When rhombohedral ordered Ge0.3Si0.7 in R3m is calculated with GFN1-xTB (tight binding) (remark: doubtful: the gap is so narrow that the bands may be inverted), the mean electron effective mass is 0.31 electron masses. We ran RPBE on beta-quartz SiO2 and found that its energy relative to the P3221 structure is 0.26 meV/atom. When orthorhombic Mn2Na2KO4 in Cmcm is calculated with PBE+U, the net magnetic moment is 0.8 μB per atom. When monoclinic ordered Mg0.25Zn0.75O in Cm ((001) in-plane biaxial strain of +4.5%) is calculated with PBE, the calculated smallest direct gap is 1.002 eV. Experiment gives Mg0.25Zn0.75O (alloy, wurtzite, P63mc) a band gap of 3.8 eV (film, 300 K, optical absorption). When orthorhombic NiCuAgPt in Pmmm is calculated with WC (remark: doubtful), the largest spin moment on one atom is 0.001 μB. When Ge5Si in P3m1 (-2% biaxial strain in the (0001) plane) is calculated with HSE06, the calculated smallest direct gap is 1.161 eV. We ran PBE+U on monoclinic VSr2OF6 in Cc and found that its net magnetic moment is 0.1 μB per atom. When w-BN is calculated with HSE06, the calculated band gap is 6.6 eV. In experiments on BN (hexagonal, P63/mmc), the band gap is 6.4 eV (approximate). We ran PBE+D3(BJ) on GeSi5N8 in Pm (-1.5% biaxial strain in the (001) plane) and found that its mean electron effective mass is 0.74 electron masses. When tetragonal Sn2MnSr2O7 in P-421m is calculated with r2SCAN, the largest spin moment on one atom is 4.440 μB. When Li2MnTa3O8 in R3m (+2% uniaxial strain along [0001]) is calculated with PBE, the volume is 12 Å³ per atom. When tetragonal NbTaS5 in I4mm is calculated with SCAN, the density of states within about 0.2 eV of the Fermi level is 0.410 states/eV per atom. When RuCoSn8 in I-4c2 is calculated with SevenNet-0 (machine-learned potential), the lowest optical phonon at the zone centre (negative if imaginary) is 21.16 cm⁻¹. When orthorhombic ordered Mg0.5Zn0.5O in Pmn21 ((001) in-plane biaxial strain of +0.8%) is calculated with PBE, the volume is 12 Å³ per atom. When tetragonal NbFeBa2O6 in P4/mmm is calculated with PET-OMat-S (machine-learned potential) (remark: not the ground state), the volume is 14 Å³ per atom. When KCdF3 in Pm-3m (on the lattice of KZnF3) is calculated with PBEsol+D3(BJ) (remark: doubtful), the hole mass (harmonic mean over directions) is 0.787 m_e. When trigonal Sn6S in P-31c is calculated with GFN1-xTB (tight binding) (remark: without LO-TO splitting), the highest zone-center phonon frequency is 315 cm⁻¹. We ran LDA on cubic Fe in Im-3m and found that its lattice constant a is 2.751 Å, its density is 8.905 g/cm³, its mean distance to the nearest neighbour is 2.383 Å, its shortest distance from Fe to its first shell of neighbours is 2.383 Å and its longest distance from Fe to its first shell of neighbours is 2.383 Å. Experiment gives Fe (Im-3m) a = 2.86 Å (bcc, 298 K) and a density of 7.87 g/cm³ (α, bcc, 298 K). When hexagonal Ni4FeLa in P-6m2 ((11-20) in-plane biaxial strain of +1.2%) is calculated with PBEsol, the volume is 14 Å³ per atom. We ran PBE on trigonal ordered In0.5Al0.5N in P3m1 and found that its density is 5.308 g/cm³, its mean distance to the nearest neighbour is 1.969 Å, its lattice constant a is 3.337 Å, its lattice constant c is 5.508 Å and its mean distance from the In site to its 4 nearest neighbours is 2.139 Å. We ran PBE+U on trigonal CoBa3Si2O8 in P-3m1 and found that its net magnetic moment is 0.0 μB per atom. When beta-Si3N4 (P63/m before relaxation) is calculated with LDA (remark: doubtful: it includes the strain energy of another functional's geometry), the formation energy is -1.4 eV per atom. In experiments on it, the formation enthalpy is -828 kJ/mol (powder, 298.15 K, fluorine combustion calorimetry). We ran PBE on tetragonal CrHf4Si in P4/mcc and found that its lattice constant a is 6.588 Å and its lattice constant c is 5.193 Å. We ran HSEsol on Nb3Br8 in R-3m and found that its calculated smallest direct gap is 0.161 eV. In the lab, it shows an optical gap of 0.37 eV (layer-dimerized low-temperature phase, single crystal, FTIR transmission spectroscopy).